Simulation summary

compound & space group & system & theory & remark & result & experiment \\
\hline
Sc3CoAu2 & P4/mmm & - & MACE-MPA-0 (machine-learned potential) & - & V/N 18.2 Å³/atom & - \\
Ga2SnTe & I-42d & - & r2SCAN & doubtful: the gap is so narrow that the bands may be inverted & electron band mass 0.02 m₀ & - \\
CoNiInSb & Pmma & +1.5% biaxial strain in the (100) plane & MACE-MPA-0 (machine-learned potential) & - & V/N 17.7 Å³/atom & - \\
Pb4CdS5 & I4 & - & LAK & - & V/N 27.2 Å³/atom & - \\
C10H22MnN4O16P4 & P-1 & - & r2SCAN+rVV10 & - & magnetization M 0.09 μB per atom & - \\
YbPt & Pm-3m & +2.4% biaxial strain in the (111) plane & r2SCAN & doubtful & V/N 20.9 Å³/atom & unstrained YbPt (Pnma): volume 20.63 Å³/atom (diffraction) \\
SrPtPb & P213 & - & PET-OMat-S (machine-learned potential) & - & polycrystalline P-wave velocity 2.608 km/s; S-wave velocity of the polycrystalline material 1.258 km/s; Debye characteristic temperature from elastic data 134.6 K & - \\
AlGeTaO6 & P42nm & - & PBEsol & without LO-TO splitting & highest phonon wavenumber at q = 0 (without LO–TO splitting) 855 1/cm & - \\
FeIr9Cu2 & P4/mmm & - & PBEsol & - & V/N 13.5 Å³/atom & - \\
In5GaP3Sb3 & P3m1 & -1.2% uniaxial strain along [0001] & SG4 & - & V/N 28.5 Å³/atom & - \\
Mn7In2O6 & C2/m & - & r2SCAN+rVV10 & - & mean density of states in a window of roughly ±0.4 eV centred on EF 0.378 states/eV per atom; DOS spin polarization near EF 42.80 %; largest atomic spin magnetic moment 4.050 μ_B & - \\
CrSi & P21/c & - & r2SCAN & - & crystallographic density Dx 5.682 g/cm3; average nearest-neighbor distance ⟨dNN⟩ 2.364 angstrom; a-axis length 4.471 angstrom; unit-cell parameter b 4.439 angstrom; c-axis lattice parameter 5.304 angstrom; conventional unit cell angle β 117.2 deg & CrSi (cubic, P213): density 5.43 g/cm³ (theoretical density) \\